Simulation summary

| formula | symmetry | system | functional | remark | theoretical band gap [eV] | experiment |
|---|---|---|---|---|---|---|
| MoSeTe | P3m1 | P3m1 atomic arrangement with 14% mixed pairs | rev-vdW-DF2 | doubtful: the gap is so narrow that the bands may be crossed or inverted | 0.08 | - |
| AlBNP | P-6m2 | - | HSE06@PBE | - | 1.30 | - |
| AlAsGaSb | R3m | ε_biax = -2% in the (10-10) plane | DFT-PBEsol | - | 0.36 | - |
| α-Al2O3 | R-3c | - | GW (G₀W₀@PBE) | - | 8.51 | band gap = 8.8 eV |
| Ni6GaSn | P-6m2 | - | DFT-r2SCAN | - | 0.00 | - |
| Fe3CuZn4 | Im-3m | - | DFT (LDA) | not the ground state | 0.00 | - |
| zinc-blende SiSn | - | - | DFT-HSE06 | - | 1.12 | - |
| O2Zr | P42/nmc | - | GW (G₀W₀@PBE) | - | 5.51 | band gap = 5.8 eV (tetragonal) |
| AuAg2Bi2 | Cmce | -2.4% biaxial strain in the (100) plane | RPBE | - | 0.00 | - |
| AgAu | P-6m2 | - | DFT-r2SCAN | - | 0.00 | - |
| HfNi2Si2 | I4/mmm | - | DFT-PBEsol | - | 0.00 | - |
| GeBiSb3Te7 | P3m1 | -1.6% uniaxial strain along [1-100] | DFT (LDA) | doubtful: the gap is so narrow that the bands may be crossed or inverted | 0.13 | - |
| BrClH4MnO2 | Cm | +1.5% [010] uniaxial strain, lateral dimensions fixed | DFT-r2SCAN | - | 3.25 | - |
| GeTi | F-43m | - | HSEsol | doubtful: the step to a band edge, which was taken from another method's bands, may not hold here | 0.72 | - |
| IrAg3 | Cmmm | at 4 GPa | vdW-DF-cx | - | 0.00 | - |
| delta-WN | P-6m2 | +1.6% uniaxial strain along [1-100] | DFT (LDA) | - | 0.00 | - |